{"compound": "LiAuO2", "space_group": "C2/m", "method": "r2SCAN+rVV10", "average volume per atom [Å³/atom]": 11.0}
{"compound": "InZrTe2", "space_group": "P-6m2", "method": "r²SCAN", "mass density [g/cc]": 6.51, "energy of cohesion [eV/atom]": 3.87, "electronic density of states at the Fermi level N(E_F) [per eV per atom]": 0.299}
{"compound": "K2RhP2", "space_group": "Cmcm", "system": "spin-restricted", "method": "r2SCAN+rVV10", "computed band gap [eV]": 0.00}
{"compound": "GaGeSbO6", "space_group": "P42nm", "method": "HSE06", "computed minimum direct energy gap [eV]": 3.35, "mass density [g/cc]": 6.52, "signed distance to the hull of all other phases (positive above) [meV atom⁻¹]": -2}
{"compound": "GaPN2", "space_group": "Pc", "system": "temperature: 300, bands: hse06, carriers: holes, doping: 19", "method": "AMSET (r2SCAN's bands fitted to HSE06's, with spin-orbit coupling)", "μ_p at room temperature from AMSET [cm²/Vs]": 171, "hole mobility μ_h at room temperature along the second-highest-mobility axis (AMSET) [cm²/Vs]": 81, "POP share of the total hole scattering rate at room temperature (pure crystal) [%]": 76, "Fröhlich scattering rate for holes in the pristine material at room temperature [per ps]": 18.3, "hole mobility at p = 10¹⁹ cm⁻³ and 300 K (AMSET) [cm²/Vs]": 86, "σ (p = 10¹⁹ cm⁻³, 300 K, AMSET) [S/cm]": 138}
{"compound": "thallium oxychloride", "space_group": "Pmmn", "method": "vdW-DF3-opt2", "average volume per atom [Å³/atom]": 21.2}
{"compound": "Ho2Si2O7", "space_group": "P2_1/c", "system": "temperature: 300", "method": "Boltzmann equation in PET-OMat, on a structure that the potential relaxed and DFT didn't", "directionally averaged lattice contribution to the thermal conductivity at room temperature (MLFF + BTE) [W m⁻¹ K⁻¹]": 2.61, "lattice thermal conductivity (LTC) along the highest-LTC direction, MLFF-based BTE, 300 K [W m⁻¹ K⁻¹]": 3.25, "MLIP-BTE phonon thermal conductivity at room temperature, minimised over all directions [W m⁻¹ K⁻¹]": 2.08, "anisotropy factor κ_lat(max)/κ_lat(min) at room temperature from the BTE with MLIP force constants": 1.56, "average isotopically pure lattice thermal conductivity at room temperature (BTE, machine-learning potential) [W m⁻¹ K⁻¹]": 2.62, "mode-averaged relative phonon linewidth ⟨Γ/ω⟩ (MLFF + BTE, 300 K) [%]": 2.0}
{"compound": "La3Si3F2", "space_group": "Amm2", "method": "r2SCAN+rVV10", "remark": "the magnetic order is undecided", "largest site-resolved magnetic moment [Bohr magnetons]": 0.23, "μ_0M [T]": 0.05, "spin polarization ratio at the Fermi energy (absolute value) [%]": 17, "magnetic energy difference ΔE = E_other − E_FM (lowest-energy other order) [meV per magnetic atom]": -0.1}
{"compound": "SrIr2As2", "space_group": "P3221", "system": "temperature: 300, grain: 50", "method": "r²SCAN", "lattice contribution to the c-axis thermal conductivity at room temperature from Boltzmann transport theory at the r2SCAN level [W m⁻¹ K⁻¹]": 4.00, "fraction of bulk lattice thermal conductivity retained at a grain size of 50 nm at room temperature (r2SCAN) [%]": 52}
{"compound": "BaPtV2O8", "space_group": "C2/m", "method": "r²SCAN", "electron density-of-states effective mass [m_0]": 3.40, "smallest principal value of the conduction-band effective mass tensor [m_0]": 1.11, "m*_e along the heaviest axis [m_0]": 9.94, "energy separation to the next conduction band at the CBM [eV]": 0.47, "DOS effective mass m_d* for holes [m_0]": 6.26, "m_h* along the lightest direction [m_0]": 1.17}
{"compound": "wurtz-stannite Li2CdGeO4", "method": "r²SCAN", "d_h [pC/N]": 0.7, "minimum principal strain per unit electric field along the polar axis [pC/N]": -5.6, "largest shear piezoelectric strain constant [pC/N]": 16.7, "maximum thickness-shear mode (TSM) coupling k² [%]": 14.6}
{"compound": "SrMg2Sb2", "space_group": "P-3m1", "method": "r²SCAN", "computed minimum direct energy gap [eV]": 2.12}
{"compound": "CdZn4Se5", "space_group": "I-4m2", "method": "r²SCAN", "average volume per atom [Å³/atom]": 23.9}
{"compound": "MgIr2Al", "space_group": "Fm-3m", "method": "PBEsol", "resistivity of a square wire of width 8 nm at room temperature [μΩ·cm]": 10.4}
{"compound": "rhombohedral copper scandium oxide", "method": "r²SCAN", "high-frequency dielectric constant ε_∞": 5.50, "lowest optical phonon frequency [cm-1]": 139, "max. Gamma-point phonon frequency (incl. LO/TO splitting) [cm-1]": 738, "highest principal index of refraction": 2.41, "maximum principal value of the scandium Born effective charge tensor [e]": 4.31}
{"compound": "CsGaS3", "space_group": "Cc", "system": "temperature: 300", "method": "Boltzmann equation in PET-MAD, on a structure that the potential relaxed and DFT didn't", "fractional contribution of the wave-like channel to κ_ph at room temperature from the BTE using a machine-learning potential (MLP) [%]": 32, "relative contribution of four-phonon processes to the scattering of heat-carrying modes at room temperature, from the Boltzmann transport equation with a machine-learned potential [%]": 20, "thermal-conductivity-weighted median phonon mean free path at room temperature from the BTE with a machine-learning interatomic potential [nm]": 3.2}
{"compound": "antifluorite diberyllium boride", "method": "PBE", "enthalpy of formation [eV/atom]": 0.04, "measured": "formation enthalpy -16.7 kcal/mol (298 K)"}
{"compound": "Rb2AgPdI5", "space_group": "P4/mmm", "method": "r2SCAN+rVV10", "enthalpy of formation [eV/atom]": -0.86}
{"compound": "NaTaXe2Cl6", "space_group": "Fm-3m", "method": "r2SCAN+rVV10", "computed band gap [eV]": 2.92}
{"compound": "TiMo2Sn", "space_group": "I4/mmm", "method": "r²SCAN", "enthalpy of formation [eV/atom]": 0.13}
{"compound": "Rh2TlIn", "space_group": "Fm-3m", "method": "r²SCAN", "enthalpy of formation [eV/atom]": -0.20}
{"compound": "VNi3", "space_group": "P6_3/mmc", "method": "r²SCAN", "average volume per atom [Å³/atom]": 10.9, "measured": "VNi3 (I4/mmm): volume 11.31 Å³/atom (diffraction)"}
{"compound": "Li2PbBi", "space_group": "Fm-3m", "system": "compare: mixture", "method": "RPBE against the same mixture", "E_RPBE(compound) − E_RPBE(competing-phase mixture) [meV atom⁻¹]": 24}
{"compound": "LaSn", "space_group": "Cmcm", "method": "r²SCAN", "mass density [g/cc]": 6.63, "signed distance to the hull of all other phases (positive above) [meV atom⁻¹]": -21, "energy of cohesion [eV/atom]": 4.52, "electronic density of states at the Fermi level N(E_F) [per eV per atom]": 0.72}
{"compound": "RbBrF", "space_group": "I4/mmm", "method": "r²SCAN", "mass density [g/cc]": 3.82, "signed distance to the hull of all other phases (positive above) [meV atom⁻¹]": -19, "energy of cohesion [eV/atom]": 2.94}
{"compound": "Sn2SICl", "space_group": "Pnma", "method": "r²SCAN", "average volume per atom [Å³/atom]": 32.6}
{"compound": "Sr4NiAu", "space_group": "P2_1/m", "method": "r²SCAN", "magnetic moment per atom [μB per atom]": 0.00}
{"compound": "RbBr2Cl", "space_group": "Pmc21", "method": "r2SCAN+rVV10", "enthalpy of formation [eV/atom]": -1.14}
{"compound": "Li7Ge2VO10", "space_group": "Cm", "method": "r²SCAN", "electronic contribution to the dielectric constant from r2SCAN": 2.96}
{"compound": "CuTe2I", "space_group": "P21/c", "method": "r2SCAN+rVV10", "computed band gap [eV]": 0.99, "measured": "optical gap 1.2 eV (single crystal, 298 K, spectral reflectance)"}
{"compound": "I-phase copper(I) tetrathiomolybdate", "method": "r2SCAN+rVV10", "enthalpy of formation [eV/atom]": -0.52}
{"compound": "KCaIBr2", "space_group": "Cmcm", "method": "DD-RSH-CAM with spin-orbit coupling", "computed DD-RSH-CAM E_g(min. direct) − E_g(fundamental) [eV]": 0.00}